Simulation summary

rhombohedral Sc4GaN5 (R-3m)
functional: PET-OMat-S (machine-learned potential)
volume: 11.2 Å3/atom

tetragonal AlFeLa2O6 (P4/mmm)
functional: PBE
remark: doubtful
maximum spin magnetic moment on a single atom: 2.112 μB

trigonal Mo3WS3Se5 (P3m1)
functional: PBE+D3(BJ)
remark: doubtful: the gap is so narrow that the bands may be inverted
CBM effective mass: 0.63 m₀

MgZn5O6 (P3m1), +3% uniaxial strain along [1-100]
functional: PET-MAD-S 1.6 (machine-learned potential)
energy relative to the unstrained structure: 4.047 meV atom⁻¹
σ_uniaxial (tensile > 0): 3.752 GPa

OsRuB4 (Pmm2), +2% biaxial strain in the (001) plane, other dimensions held
functional: rev-vdW-DF2
N(E) within ~0.2 eV of E_F: 0.218 states/eV per atom

hexagonal Ru3LaAs2 (P6/mmm), +1.6% biaxial strain parallel to (0001)
functional: PBEsol
N(E) within ~0.2 eV of E_F: 0.654 states/eV per atom
mean in-plane stress σ_∥ (positive = tensile): 3.791 GPa

orthorhombic GeSi3O8 (Cmmm)
functional: GW (G₀W₀@PBEsol)
calculated smallest direct gap: 6.224 eV

tetragonal SnGeS2 (P4/mmm)
functional: PBEsol
a-axis length: 3.931 Å
cell length c: 5.558 Å
density ρ: 4.940 g/cm³
average nearest-neighbor distance: 2.779 Å

tetragonal Cu4Ni3 (I4/mmm), at 12 GPa
functional: PBEsol
a-axis length: 2.442 Å
cell length c: 24.17 Å
density ρ: 9.911 g/cm³
average nearest-neighbor distance: 2.423 Å
shortest Cu–neighbor distance in the first coordination shell: 2.434 Å
d_max from Cu to its first coordination shell: 2.474 Å

trigonal W3VS4Se4 (P3m1)
functional: PBE
N(E) within ~0.4 eV of E_F: 0.164 states/eV per atom
degree of spin polarisation around E_F: -18.87 %
maximum spin magnetic moment on a single atom: 0.653 μB

rhombohedral Hg5SSe4 (R3m), -1% uniaxial deformation along [0001]
functional: PBEsol
energy relative to the unstrained structure: 0.539 meV atom⁻¹
σ_uniaxial (tensile > 0): -0.590 GPa

orthorhombic Co3Rh (Cmc2_1)
functional: PBE
N(E) within ~0.2 eV of E_F: 1.000 states/eV per atom
degree of spin polarisation around E_F: -45.47 %
maximum spin magnetic moment on a single atom: 1.800 μB

trigonal CeOTe (P3m1), -1.6% biaxial strain parallel to (11-20)
functional: PBE
maximum spin magnetic moment on a single atom: 0.135 μB
energy relative to the unstrained structure: 1.695 meV atom⁻¹
mean in-plane stress σ_∥ (positive = tensile): -0.664 GPa

MgTiO3 (C2/m)
functional: MACE-MPA-0+D3(BJ) (machine-learned potential)
isotropic shear modulus μ (Hill approximation): 70.27 GPa
Young's modulus E in the Hill approximation: 183.5 GPa
Poisson's ratio (Hill): 0.305
polycrystalline longitudinal sound velocity: 8.156 km/s
transverse sound velocity v_t of the polycrystalline aggregate: 4.317 km/s
Debye temperature derived from elastic moduli: 654.3 K
lab value: MgTiO3 (R-3): Debye temperature 687 K (from elastic constants, from the density and sound velocities measured by Liebermann); MgTiO3 (ilmenite structure, R-3): longitudinal speed of sound 8.38 km/s (polycrystal), transverse speed of sound 4.49 km/s (polycrystal)

trigonal TiZr2C3 (P-3m1)
functional: PBE
heat of formation: -0.88 eV atom⁻¹

hexagonal SiO2 (P6_322), +0.75% biaxial strain parallel to (11-20)
functional: PBE
CBM effective mass: 0.56 m₀
lab value: SiO2 (amorphous): electron mass 0.5 m_e (film, tunnelling effective mass, thermally grown thin oxide, Fowler-Nordheim tunnelling)